Simulation summary

Compound; Space group; System; Theory; Remark; Result; lab value
ScCr3W2; Cm, no. 8; -; r²SCAN+rVV10; -; ΔEf 0.39 eV per atom; -
In3GaSe4; Pmm2, no. 25; substitutional Hg on the Ga site, site fraction 1/4; HSE06+D3(BJ); -; "theoretical widest DOS gap near the Fermi level EF 0.833 eV; theoretical HOMO-LUMO gap 0.000 eV"; -
SiP; R3m, no. 160; sheet, 4 layers thick; HSE06+D3; -; theoretical minimum direct band gap 2.582 eV; bulk SiP (Cmc21): band gap 1.71 eV
Cd3Zn3SeTe5; P3m1, no. 156; neutral antisite Te on the Zn sublattice (next to 1 Se and 3 Te), 36 atoms per supercell; DFT (r2SCAN); -; "mean outward NN displacement Δr around the defect 0.319 Å; largest displacement magnitude among host-lattice atoms 0.499 Å"; -
Mg2ScZn; I4/mmm, no. 139; -; DFT (LDA); -; theoretical Eg 0.00 eV; -
WTiSiGe3; C2, no. 5; -; DFT-PBEsol; -; "density of states N(E) averaged over approximately EF ± 0.2 eV 0.448 states/eV per atom; modulus of rigidity (Hill average) 96.56 GPa; Young's modulus (Voigt–Reuss–Hill average) 241.3 GPa; VRH Poisson's ratio 0.250; polycrystalline P-wave velocity 5.691 km s⁻¹; speed of sound (shear waves, polycrystal) 3.287 km s⁻¹"; -
KTlCl2; R-3m, no. 166; neutral missing Tl atom, 28-atom supercell, elemental reference states; r²SCAN+rVV10; -; ΔEf 2.85 eV; -
(11-20) CaPtGa surface; P-6m2, no. 187; 4.3 Å slab; MS-PBEl; doubtful: it includes the strain energy of another functional's geometry; surface energy σ 0.93 J/m2; -